DFT results

HfO2 [P42/nmc, #137], -0.5% equibiaxial strain in (001) by PBE => volume 11.2 Å³ per atom [observed: unstrained HfO2 (P21/c): volume 11.53 Å³/atom (diffraction)]
hexagonal WO3 [P6/mmm, #191] by PBE => volume 15.3 Å³ per atom [observed: volume 14.99 Å³/atom (diffraction)]
MnNa2F6 [Fm-3m, #225] by MACE-MPA-0 (machine-learned potential) => volume 13.8 Å³ per atom
Ni8PtFe3 [Pmmm, #47], +3% equibiaxial strain in (100) by PBEsol => volume 11.3 Å³ per atom
B2 AlRu [Pm-3m, #221], at p = 3 GPa by LAK => volume 13.4 Å³ per atom [observed: AlRu (Pm-3m) at ambient pressure: volume 13.39 Å³/atom (diffraction)]
V2K2Rb2O5 [P21/c, #14] by PBE+U => volume 18.9 Å³ per atom
W3HfC2 [P63/mmc, #194], +1% equibiaxial strain in (0001) by WC => volume 13.4 Å³ per atom
Hf2GeSiO8 [R3m, #160] by MACE-MPA-0+D3(BJ) (machine-learned potential) => volume 24.3 Å³ per atom
Pt2PdMn [P4mm, #99] by PBE => volume 15.2 Å³ per atom
Ag3Sb [P-6m2], +1% biaxial strain in the (0001) plane by vdW-DF2 => volume 23.8 Å³ per atom [observed: unstrained Ag3Sb (Pmm2): volume 18.69 Å³/atom (diffraction)]
NbTaNa2O6 [Fm-3m, #225], +2% [110] uniaxial strain by PBEsol => volume 12.4 Å³ per atom
MnCdS2 [Cm, #8], -1.2% [100] uniaxial strain by PBE => volume 23.5 Å³ per atom
ZnBeO2 [Pmn21, #31], -3% equibiaxial strain in (001) by SevenNet-l3i5 (machine-learned potential) => volume 9.0 Å³ per atom
AuAgCa2P2 [P-6m2, #187] by LDA => volume 19.5 Å³ per atom
ZnPbS2 [P3m1, #156] by LDA => volume 20.1 Å³ per atom
B1 YAs by rSCAN => volume 24.6 Å³ per atom [observed: volume 24.21 Å³/atom (diffraction)]
Nb2LiCsSe6 [R32, #155] by MACE-MPA-0 (machine-learned potential) => volume 25.9 Å³ per atom
AlB5N4P2 [Cm, #8], at p = 2 GPa by rev-vdW-DF2 => volume 11.7 Å³ per atom
Ba2RuSnO6 [P4/mmm] by SevenNet-l3i5 (machine-learned potential) => volume 14.1 Å³ per atom
2H-WSe2, -3% equibiaxial strain in (0001) by PBE+D3(BJ) => volume 18.9 Å³ per atom [observed: unstrained WSe2 (P63/mmc): volume 20.15 Å³/atom (diffraction)]
L12 Ni3Mn [Pm-3m, #221], -2.25% equibiaxial strain in (001) by SevenNet-l3i5 (machine-learned potential) => volume 11.1 Å³ per atom [observed: unstrained Ni3Mn (Pm-3m): volume 11.60 Å³/atom (diffraction)]
ZnSe by PBE => volume 23.6 Å³ per atom [observed: volume 22.76 Å³/atom (diffraction)]
NbMoS4 [P-6m2] by GFN1-xTB (tight binding) => volume 17.0 Å³ per atom
chalcopyrite CuInSe2 [I-42d] by PBE+D3(BJ) => volume 24.6 Å³ per atom [observed: volume 24.26 Å³/atom (diffraction)]